Simulation summary

1. Cd2GeS4 [I-4, tetragonal]: GGA-PBEsol incompressibility 35 GPa
2. D03 Fe3Ga: HSE average DOS within approximately ±0.2 eV of the Fermi level 0.656 states/eV per atom, DOS spin polarization near E_F 28.45 %, highest spin magnetic moment among all atomic sites 3.273 Bohr magnetons; vs experimental value: ordered moment = 1.7 μB (for Fe)
3. MgCoGe [P4/nmm, tetragonal], (001) in-plane biaxial strain of -0.75%: r2SCAN+rVV10 volume 14.9 Å^3/atom
4. BCl3 (trichloroborane) [P6_3/m, hexagonal], at 3 GPa: DD-r2SCANH calculated smallest direct gap 8.081 eV
5. CsLiSnBr4Cl2 [C2, monoclinic], (001) in-plane biaxial strain of -2%: PET-MAD-S 1.6 (machine-learned potential) lowest zone-centre optic mode frequency (negative when imaginary) 29.87 cm⁻¹
6. TiNb5N6 [R32, rhombohedral]: GGA-PBEsol elastic tensor component C33 806.9 GPa, elastic tensor component C44 208.6 GPa, isotropic Poisson ratio (VRH) 0.236, longitudinal sound speed in the polycrystalline material 8.753 km/s, speed of sound (shear waves, polycrystal) 5.144 km/s, Debye temperature derived from elastic moduli 776.3 K
7. Ti4MoCu3 [P4/mmm, tetragonal]: r²SCAN incompressibility 143 GPa
8. PdB4 [R-3m, rhombohedral]: HSE calculated bandgap energy 0.00 eV
9. RbReCl6 [R-3, rhombohedral]: MS-B86bl net magnetic moment μ 0.25 μB/atom
10. Zr4Ag3In [P4/mmm, tetragonal]: LDA average DOS within approximately ±0.2 eV of the Fermi level 0.917 states/eV per atom
11. LiZrPtIn [F-43m, cubic], (001) in-plane biaxial strain of +1%: PBEsol on HSE06 bands+SOC isotropic average of the electron mobility at T = 300 K 36.88 cm²/Vs, average electron mobility in the strained plane at 300 K 36.96 cm²/Vs, μ_n (300 K, normal to strain plane) 36.72 cm²/Vs, μ_p at 300 K (isotropic average) 36.70 cm²/Vs, mean mobility of holes parallel to the strained plane at 300 K 34.76 cm²/Vs, hole drift mobility perpendicular to the plane of strain (T = 300 K) 40.58 cm²/Vs
12. KLiTl2O2 [Cm, monoclinic]: GGA-PBEsol calculated bandgap energy 1.28 eV
13. Sn3Si5 [R3m, rhombohedral]: MACE-MPA-0 (machine-learned potential) incompressibility 73 GPa
14. B2NP [Pmc2_1, orthorhombic], (001) in-plane biaxial strain of +1.2%: GFN1-xTB (tight binding) volume 9.0 Å^3/atom
15. PbSnSSe [P2/m, monoclinic], (010) in-plane biaxial strain of +0.8%: MACE-MPA-0 (machine-learned potential) lowest zone-centre optic mode frequency (negative when imaginary) -82.47 cm⁻¹
16. InGa3As4 [I-42m]: DD-PBE0 calculated bandgap energy 0.54 eV; vs experimental value: In0.25Ga0.75As (alloy, F-43m): band gap = 1.18 eV (film, strained on GaAs, optical measurement)
17. TaPt4 [I4/m, tetragonal]: LAK average DOS within approximately ±0.2 eV of the Fermi level 0.971 states/eV per atom
18. MnGa2S4 (manganese thiogallate) [I-4, tetragonal], (001) in-plane biaxial strain of -1.5%: GGA-PBEsol volume 20.7 Å^3/atom; vs experimental value: unstrained MnGa2S4 (C2/c): volume = 20.77 Å³/atom (diffraction)
19. GaAl3SbAs3 [R3m, rhombohedral], uniaxially strained by -3.6% along [1-100], zero transverse strain: GGA-PBEsol (remark: without LO-TO splitting) highest-frequency Γ mode without LO–TO splitting 373 cm⁻¹
20. Ca2Pd4SiGeAs2 [Amm2, orthorhombic]: BEEF-vdW average DOS within approximately ±0.2 eV of the Fermi level 0.450 states/eV per atom
21. Ba2HfTaO6 [Fm-3m, cubic]: r²SCAN formation energy from the elements -3.38 eV/atom
22. Al2Ru [P4/mmm]: r2SCAN-L volume 13.9 Å^3/atom
23. LiAgAl2S4 [I-42m, tetragonal]: PET-OMat-S (machine-learned potential) elastic tensor component C44 27.99 GPa, isotropic Poisson ratio (VRH) 0.312, longitudinal sound speed in the polycrystalline material 5.436 km/s, speed of sound (shear waves, polycrystal) 2.843 km/s, Debye temperature derived from elastic moduli 345.0 K
24. rock-salt cadmium(II) oxide, (001) in-plane biaxial strain of +1.6%: HISS volume 13.0 Å^3/atom; vs experimental value: unstrained CdO (Fm-3m): volume = 12.95 Å³/atom (diffraction)
25. Pt4S3Se3Te2 [P3m1]: r²SCAN (remark: doubtful: the gap is so narrow that the bands may be crossed or inverted) calculated smallest direct gap 0.940 eV
26. L-Mg2NF, +2% (110) biaxial strain, out-of-plane dimension fixed: GGA-PBEsol E(ε) − E(0) 6.509 meV atom⁻¹, direction-averaged in-plane stress σ_ip (positive for tension) 4.982 GPa
27. Ca3SSe2 [Immm, orthorhombic]: PET-OMat-S (machine-learned potential) lowest zone-centre optic mode frequency (negative when imaginary) 108.8 cm⁻¹, orientation-averaged phonon thermal conductivity at 300 K 8.187 W/(m K), isotropic average of the lattice thermal conductivity tensor at 300 K in the absence of isotopic disorder 8.521 W/(m K)
28. Mg2Zn3Te5 [I-4m2], +1.5% uniaxial strain along [110]: LDA volume 29.3 Å^3/atom
29. CaGa3Ge [Cm]: HSE calculated bandgap energy 0.00 eV
30. ScGe2 (scandium digermanide) [Cmcm, orthorhombic], uniaxially strained by +3.6% along [001], zero transverse strain: GGA-PBEsol average DOS within approximately ±0.2 eV of the Fermi level 0.387 states/eV per atom, E(ε) − E(0) 13.02 meV atom⁻¹, uniaxial normal stress (compression negative) 6.245 GPa
31. AuCuGa2O4 [P-6m2, hexagonal]: MACE-MPA-0 (machine-learned potential) (remark: without LO-TO splitting) highest-frequency Γ mode without LO–TO splitting 638 cm⁻¹
32. K2SrSnS4 [I-42m, tetragonal], (001) in-plane biaxial strain of -1.5%: GGA-PBEsol volume 25.4 Å^3/atom